DFT results

We ran PBEsol on B2 TiFe and found that its average DOS within approximately ±0.2 eV of the Fermi level is 0.290 states/eV per atom and its Fermi-surface average of v_F is 4.655 10⁵ m/s.
When ZrWMo2N4 (P2/m) (+1.5% uniaxial strain along [010]) is calculated with LAK, the average DOS within approximately ±0.2 eV of the Fermi level is 0.451 states/eV per atom.
When orthorhombic BaCo2CN (Fmmm) (-3% biaxial strain in the (001) plane) is calculated with PBEsol, the average DOS within approximately ±0.2 eV of the Fermi level is 0.540 states/eV per atom, the strain energy is 46.24 meV/atom and the mean biaxial stress (tension positive) is -15.69 GPa.
When orthorhombic LiNb2O5 (Cmmm) (+0.75% uniaxial strain along [010]) is calculated with PBE, the average DOS within approximately ±0.2 eV of the Fermi level is 0.214 states/eV per atom.
We ran PBEsol on orthorhombic MgCuPCl (Pmm2) (-0.75% uniaxial strain along [100]) and found that its average DOS within approximately ±0.2 eV of the Fermi level is 0.251 states/eV per atom and its Fermi-surface average of v_F is 4.790 10⁵ m/s.
We ran PW91 on tetragonal ordered Fe3Ge0.5Si0.5 (P4/mmm) and found that its average DOS within approximately ±0.2 eV of the Fermi level is 0.731 states/eV per atom, its DOS spin polarization near E_F is -62.76 % and its highest spin magnetic moment among all atomic sites is 2.183 μ_B.
We ran WC on hcp Cu (P63/mmc) and found that its average DOS within approximately ±0.2 eV of the Fermi level is 0.327 states/eV per atom and its Fermi-surface average of v_F is 9.871 10⁵ m/s.
When rhombohedral HfSiCN (R3m) is calculated with rev-vdW-DF2, the average DOS within approximately ±0.2 eV of the Fermi level is 0.253 states/eV per atom and the Fermi-surface average of v_F is 6.503 10⁵ m/s.
We ran r2SCAN on rhombohedral Ni4AuCuSn2 (R-3m) (+3% biaxial strain in the (0001) plane) and found that its average DOS within approximately ±0.2 eV of the Fermi level is 0.504 states/eV per atom.
We ran PBEsol on In2BAl2As5 (R3m) (remark: doubtful) and found that its average DOS within approximately ±0.2 eV of the Fermi level is 0.035 states/eV per atom.
Experiment gives Ge (Fd-3m) a shear modulus of 55.3 GPa, a Young's modulus of 131.6 GPa (isotropic aggregate from single-crystal elastic data) and a Poisson's ratio of 0.278 (close to -s12/s11, cube-axis value). Experiment gives Ge (diamond, Fd-3m) a Knoop hardness of 800 kgf/mm² (298 K). When R8 germanium is calculated with GFN1-xTB (tight binding), the average DOS within approximately ±0.2 eV of the Fermi level is 0.094 states/eV per atom, the G_VRH is 34.20 GPa, the E_Hill is 86.18 GPa, the energy with respect to the hexagonal diamond structure is 147.1 meV/atom, the Hill-averaged Poisson ratio is 0.260 and the theoretical Vickers hardness (H_v, empirical model) is 5.164 GPa.
When W2Si3C5 (R3m) (+2% uniaxial strain along [0001]) is calculated with PBEsol, the average DOS within approximately ±0.2 eV of the Fermi level is 0.268 states/eV per atom, the strain energy is 6.156 meV/atom and the uniaxial stress (+ tensile, − compressive) is 8.735 GPa.
When tetragonal NbMoNi4Al2 (P4/mmm) (+3% shear strain between [001] and [100]) is calculated with PBEsol, the average DOS within approximately ±0.2 eV of the Fermi level is 0.611 states/eV per atom, the strain energy is 3.687 meV/atom and the shear stress is 3.097 GPa.
We ran PBEsol on Co2AgCu2 (C2/m) (+2% uniaxial strain along [001]) and found that its average DOS within approximately ±0.2 eV of the Fermi level is 0.927 states/eV per atom, its DOS spin polarization near E_F is -66.19 %, its highest spin magnetic moment among all atomic sites is 1.628 μ_B, its strain energy is 0.680 meV/atom and its uniaxial stress (+ tensile, − compressive) is 0.945 GPa.
We ran r2SCAN on orthorhombic CSi7 (Amm2) and found that its average DOS within approximately ±0.2 eV of the Fermi level is 0.054 states/eV per atom.
We ran r2SCAN on rhombohedral Ga3B2P3Sb2 (R3m) (remark: doubtful: the k-mesh, or the interpolation on it, may be too coarse) and found that its average DOS within approximately ±0.2 eV of the Fermi level is 0.097 states/eV per atom.